First-principles data

At the HSE06 level, Bi substituting for Se (site 2 of 4) in Zn7S3Se4 (R3m) (1 in 12) (remark: doubtful: a missing or small moment may come from starting with too little spin, or none) shows a theoretical maximum gap around the Fermi energy of 1.178 eV, a net μ_spin per cell of 0.000 Bohr magnetons and a largest single-site spin moment (m_max) of 0.000 Bohr magnetons.

At the HSE06 level, Co substituting for Pd in PdCuGaO4 (Imma) (1 in 4) shows a theoretical maximum gap around the Fermi energy of 0.336 eV, a theoretical highest occupied to lowest unoccupied eigenvalue gap of 0.336 eV, a net μ_spin per cell of 1 Bohr magnetons and a largest single-site spin moment (m_max) of 0.471 Bohr magnetons.

At the LDA level, O₈Sr₃V₂ (R3̄m) shows a theoretical maximum gap around the Fermi energy of 3.619 eV and a theoretical highest occupied to lowest unoccupied eigenvalue gap of 3.619 eV. In experiments on it, the band gap is 3.75 eV (powder, UV-vis diffuse reflectance).

According to HSE06, a Sb atom occupying a Ge lattice site (site 6 of 7) in Ge₇S₂Se₂Te₃ (Cm) (on 1 of 28 sublattice sites) has a theoretical maximum gap around the Fermi energy of 0.374 eV and a theoretical highest occupied to lowest unoccupied eigenvalue gap of 0.000 eV.

According to HSE06, neutral interstitial O in F₆LiRbSi (P312) (supercell size: 27 atoms) has a theoretical maximum gap around the Fermi energy of 6.696 eV and a theoretical highest occupied to lowest unoccupied eigenvalue gap of 6.696 eV.

According to TASK, a Ga atom occupying a Zn lattice site (site 5 of 6) in MgTe₇Zn₆ (R3m) (on 1 of 18 sublattice sites) has a theoretical maximum gap around the Fermi energy of 1.853 eV and a theoretical highest occupied to lowest unoccupied eigenvalue gap of 0.000 eV.

At the HSE06+D3 level, a neutral Mg interstitial in MgO₆Sn₃Zn₂ (Pmm2) (supercell size: 24 atoms) shows a theoretical maximum gap around the Fermi energy of 0.519 eV and a theoretical highest occupied to lowest unoccupied eigenvalue gap of 0.519 eV.

At the HSE06 level, a Sb atom occupying a Mo lattice site (site 1 of 3) in Mo₃SSe₇W (Pm) (on 1 of 12 sublattice sites) (remark: doubtful: the moment doesn't fit the electron count, so bands are partly filled on this k-mesh) shows a theoretical maximum gap around the Fermi energy of 0.295 eV, a theoretical highest occupied to lowest unoccupied eigenvalue gap of 0.000 eV, a net μ_spin per cell of 0.502 Bohr magnetons and a largest single-site spin moment (m_max) of 0.211 Bohr magnetons.

At the r2SCAN level, a S atom occupying an As lattice site (site 3 of 4) in Al₅As₄In₂P₃ (R3m) (on 1 of 12 sublattice sites) shows a theoretical maximum gap around the Fermi energy of 1.392 eV and a theoretical highest occupied to lowest unoccupied eigenvalue gap of 0.000 eV.

At the r2SCAN level, a Br atom occupying an O lattice site in ringwoodite (Mg₂O₄Si) (on 1 of 32 sublattice sites) shows a theoretical maximum gap around the Fermi energy of 2.848 eV and a theoretical highest occupied to lowest unoccupied eigenvalue gap of 1.759 eV. In experiments on undoped Mg2O4Si (forsterite, olivine, Pnma), the band gap is 8.8 eV (approximate).

According to GW (G₀W₀@r2SCAN), H₄I₂MgO₂ (C2/m) has a theoretical maximum gap around the Fermi energy of 6.263 eV and a theoretical highest occupied to lowest unoccupied eigenvalue gap of 6.263 eV.

At the HSE06 level, Sb2SeTe2 (Pnma) shows a theoretical maximum gap around the Fermi energy of 0.755 eV and a theoretical highest occupied to lowest unoccupied eigenvalue gap of 0.755 eV. In experiments on Sb2SeTe2 (R-3m), the band gap is 0.34 eV (296 K, optical transmission).

According to DD-r2SCANH, a Br atom occupying an I lattice site (2-fold site) in I₄Po (P1̄) (on 1 of 24 sublattice sites) has a theoretical maximum gap around the Fermi energy of 2.541 eV and a theoretical highest occupied to lowest unoccupied eigenvalue gap of 2.541 eV.

According to PBEsol, NiO₄S (Cmcm) (remark: not the ground state) has a theoretical maximum gap around the Fermi energy of 0.696 eV and a theoretical highest occupied to lowest unoccupied eigenvalue gap of 0.696 eV.

At the r2SCAN level, R-Nb2O5 (C2/m) shows a theoretical maximum gap around the Fermi energy of 2.732 eV and a theoretical highest occupied to lowest unoccupied eigenvalue gap of 2.732 eV. Experiment gives Nb2O5 (amorphous) a band gap of 3.4 eV.

At the optB88-vdW level, CuBiHfS4 (Imma) shows a theoretical maximum gap around the Fermi energy of 0.471 eV and a theoretical highest occupied to lowest unoccupied eigenvalue gap of 0.471 eV.

According to DD-RSH-CAM, a neutral vacancy on the Al sublattice (site 3 of 3) in Al₃As₄Ga₂Sb (Imm2) (supercell size: 30 atoms) has a theoretical maximum gap around the Fermi energy of 1.200 eV and a theoretical highest occupied to lowest unoccupied eigenvalue gap of 0.000 eV.

At the HSE06 level, tetragonal WO3 (P4/ncc) shows a theoretical maximum gap around the Fermi energy of 1.676 eV and a theoretical highest occupied to lowest unoccupied eigenvalue gap of 1.676 eV. In experiments on WO3 (P21/c), the band gap is 2.76 eV.

At the PBE0 level, AgCuInGaSe4 (I-4) shows a theoretical maximum gap around the Fermi energy of 1.583 eV and a theoretical highest occupied to lowest unoccupied eigenvalue gap of 1.583 eV.

At the OFR2 level, Ge substituting for Zn in ZnO2 (Pa-3) (1 in 8) shows a theoretical maximum gap around the Fermi energy of 2.013 eV and a theoretical highest occupied to lowest unoccupied eigenvalue gap of 2.013 eV. In the lab, ZnO2 (Pa-3) shows a band gap of 4.6 eV (nanostructure, optical absorption).

According to HSE06, a Sb atom occupying a P lattice site (3-fold site) in LaMg₂P₃Zn (P6₃/mmc) (on 1 of 18 sublattice sites) has a theoretical maximum gap around the Fermi energy of 1.061 eV and a theoretical highest occupied to lowest unoccupied eigenvalue gap of 1.061 eV.

At the HSE06 level, an As atom occupying a N lattice site in AlGa₃N₃P (R3m) (8.33% As doping) shows a theoretical maximum gap around the Fermi energy of 0.451 eV and a theoretical highest occupied to lowest unoccupied eigenvalue gap of 0.451 eV.

At the GAM level, Mn₃O₇Zn (R3̄) (remark: not the ground state) shows a theoretical maximum gap around the Fermi energy of 1.222 eV and a theoretical highest occupied to lowest unoccupied eigenvalue gap of 1.222 eV.

According to AM05, CaHfSiO5 (C2/c) has a theoretical maximum gap around the Fermi energy of 4.987 eV and a theoretical highest occupied to lowest unoccupied eigenvalue gap of 4.987 eV.